Calculated properties

compound, space group, case, theory, remark, result, lab value
orthorhombic Rh2Pt intermetallic, #62, -, PET-OMat-S (machine-learned potential), -, K0 244 GPa, "Rh0.66Pt0.33 (fcc solid solution, Fm-3m): bulk modulus = 259 GPa (300 K, synchrotron XRD in diamond anvil cell)"
rhombohedral manganese platinum antimonide MnPt3Sb8, #148, -, DFT (PBEsol), not the ground state, density of states within about 0.4 eV of the Fermi energy 0.382 states/eV per atom; electron spin polarization in an energy window around EF -37.31 %; G_Hill 48.95 GPa; polycrystalline Young's modulus (Hill) 126.4 GPa; c11 162.1 GPa; c12 64.37 GPa, -
monoclinic Au5Sn intermetallic, #12, -, PET-OMat-S (machine-learned potential), -, average volume per atom 19.0 Å^3/atom, Au5Sn (R32): volume = 17.88 Å³/atom (diffraction)
trigonal InSb4Te7, #164, "neutral tellurium vacancy (V_Te) (site 4 of 4), 36-atom cell, from the pure elements", r²SCAN+D3(BJ), -, formation enthalpy 1.58 eV, -
cubic barium zirconium titanium oxide Ba2ZrTiO6, #225, -, AM05, -, average volume per atom 13.6 Å^3/atom, -
orthorhombic Cu2GeTe3, #43, "neutral tellurium vacancy (V_Te) (site 3 of 3), 24-atom cell, from the pure elements", DFT (PBEsol), -, formation enthalpy 1.41 eV, -
trigonal HfPd3Ga2 intermetallic, #164, "neutral palladium vacancy (V_Pd) (next to 7 Ga, 1 Hf and 6 Pd), 36-atom cell", DFT (PBEsol), -, density of states within about 0.4 eV of the Fermi energy 0.455 states/eV per atom, -
rhombohedral magnesium cadmium zinc telluride Mg2CdZnTe4, #160, -, HSE06 hybrid DFT, -, average volume per atom 32.9 Å^3/atom, -
monoclinic cobalt manganese sulfide CoMn2S4, #12, -, PET-OMat-S (machine-learned potential), not the ground state, Debye temperature from elastic constants 476.2 K, -
orthorhombic Mn2Co3PtNi2 intermetallic, #65, -, DFT (PBEsol), -, net magnetization 1.07 μB per atom, -
trigonal titanium tantalum aluminum carbide Ti5TaAl2C4, #164, "neutral titanium vacancy (V_Ti) (site 1 of 3), 48-atom cell", HSE06 hybrid DFT, -, density of states within about 0.4 eV of the Fermi energy 0.277 states/eV per atom, -
trigonal Y3Sc3RuBi2 intermetallic, #157, "lead-on-bismuth substitution (Pb_Bi), 1 in 6", DFT (PBEsol), -, substitution energy E_sub 0.54 eV, -
ScNaNb2O7, C2, -, r2SCAN meta-GGA, doubtful, hole effective mass mh* harmonically averaged over directions 2.669 mₑ, -
monoclinic calcium lanthanum titanium oxide Ca3LaTi4O12, #6, "scandium-on-titanium substitution (Sc_Ti) (site 2 of 2), 1 in 8", r2SCAN meta-GGA, -, density of states within about 0.4 eV of the Fermi energy 0.148 states/eV per atom, -
Fr2PtI6, -, "(111) film, about 13 Å thick (on the ordered crystal's own axes)", HSE12, -, calculated Eg^dir 1.855 eV, -
monoclinic Sr2In3Bi2 intermetallic, #12, -, HSE12+SOC, -, calculated band gap 0.00 eV, -